Task: estimate the DFT-PBEsol result for K4SnO4 in P-1 (-1.5% biaxial strain in the (001) plane).
Answer: energy relative to the unstrained cell 1.864 meV/atom and mean in-plane stress, positive in tension -0.889 GPa

Q: What does non-SCC DFTB (tight binding) give for 3C-SiC in F-43m (+1% biaxial strain in the (001) plane)?
A: The volume is 11 Å³ per atom.
In the lab, unstrained SiC (F-43m) shows a volume of 10.35 Å³/atom (diffraction).

Q: What does DFT-PBE give for SnPbSTe in R3m (remark: doubtful: it includes the strain energy of another functional's geometry)?
A: The formation energy is -0.3 eV per atom.

Task: estimate the DFT (r2SCAN) result for NbCr2MoN4 in Pmm2.
Answer: density of states within about 0.2 eV of the Fermi level 0.480 states/eV per atom

Q: What does DFT-PBE give for K4SnS4 in P-43m (remark: doubtful)?
A: The hole mass (harmonic mean over directions) is 6.025 m_e.

Task: estimate the r2SCAN+D3(BJ) result for Al4Se3S in P3m1 (on the lattice of Ga4Se3S).
Answer: computed smallest direct gap 2.592 eV

Task: estimate the DFT-PBE result for Ga2Al3P3As2 in Cm (-1.5% biaxial strain in the (100) plane).
Answer: electron effective mass 0.35 electron masses

Task: estimate the MACE-MPA-0 (machine-learned potential) result for Pb3Mo2O7 in I4/mmm (remark: without LO-TO splitting).
Answer: highest zone-center phonon 507 cm⁻¹

Q: What does PBE+D3(BJ) give for AlGa3As4 in P1 (Cm order with 42% unlike pairs)?
A: The computed band gap is 0.7 eV.
As measured, Ga0.75Al0.25As (alloy, F-43m) has a band gap of 1.81 eV (film, 300 K, direct, reflectivity).

Task: estimate the DFT-PBEsol result for Ga5P2As3 in R3m.
Answer: formation energy -0.3 eV per atom

Q: What does DFT (r2SCAN) give for TiSn3S8 in R-3m (-1% uniaxial strain along [1-100])?
A: The volume is 23 Å³ per atom.

Task: estimate the DFT (LDA) result for Pt5Ni3 in Cmm2 (+2% biaxial strain in the (100) plane).
Answer: density of states within about 0.2 eV of the Fermi level 1.847 states/eV per atom, spin polarisation near the Fermi level -44.29 % and largest spin moment on one atom 0.754 μB